{"formula": "SrHf(BO₃)₂", "sg": "P2₁/m", "xc": "r2SCAN", "crystallographic density D_x [g/cc]": 5.64, "energy above the lowest-energy combination of other phases [meV atom⁻¹]": 51, "cohesive energy per atom [eV/atom]": 6.91}
{"formula": "Ba2CdWO6", "sg": "I4/m", "xc": "r2SCAN", "formation energy from the elements [eV/atom]": -2.6}
{"formula": "LaBiO₂Te", "sg": "Cmcm", "xc": "HSE06+D3", "net magnetization [μ_B/atom]": 0.0}
{"formula": "TaMnFe4", "sg": "F-43m", "xc": "r2SCAN", "calculated band gap [eV]": 0.0}
{"formula": "Li₂MgSnS₄ (lithium magnesium tin sulfide)", "sg": "P2₁/c", "xc": "r2SCAN", "atomic volume [Å3/atom]": 23}
{"formula": "TaBO₄", "sg": "Pmmn", "xc": "HSE06", "atomic volume [Å3/atom]": 12, "lab value": "TaBO4 (I41/amd): volume = 8.82 Å³/atom (diffraction)"}
{"formula": "CsCoF₄ (cesium cobalt fluoride)", "sg": "P4/mbm", "xc": "r2SCAN+U", "maximum on-site magnetic moment [μ_B]": 3.08, "saturation magnetic polarisation J_s [T]": 0.00, "ferromagnetic stabilization energy relative to the lowest competing magnetic order [meV per magnetic atom]": -97}
{"formula": "Sr₃Mg₂Cu₂P₄ (strontium magnesium copper phosphide)", "sg": "P3̄m1", "xc": "DD-r2SCANH with spin-orbit coupling", "energy by which the lowest direct gap exceeds the band gap with the DD-r2SCANH functional [eV]": 0.79}
{"formula": "ordered Sr₀.₅Ca₀.₅I₂", "sg": "I4̄m2", "xc": "r2SCAN+rVV10", "formation energy from the elements [eV/atom]": -1.8}
{"formula": "ScBeSi", "sg": "P63/mmc", "xc": "r2SCAN", "crystallographic density D_x [g/cc]": 3.01, "energy above the lowest-energy combination of other phases [meV atom⁻¹]": -24, "cohesive energy per atom [eV/atom]": 4.79, "density of states at the Fermi level [per eV per atom]": 0.41}
{"formula": "rock-salt GdS", "xc": "r2SCAN", "maximum on-site magnetic moment [μ_B]": 7.03, "saturation magnetic polarisation J_s [T]": 0.00, "spin polarization ratio at the Fermi energy (absolute value) [%]": 0.0, "ferromagnetic stabilization energy relative to the lowest competing magnetic order [meV per magnetic atom]": -52}
{"formula": "CuTiF₄ (copper titanium fluoride)", "sg": "P2₁/c", "xc": "r2SCAN+rVV10", "transport spin polarization for the optimal current direction [%]": 0.0, "maximum altermagnetic spin splitting [eV]": 0.00, "average AM spin splitting [eV]": 0.000, "E(lowest non-altermagnetic order) − E(lowest altermagnetic order) [meV per magnetic atom]": -13.7}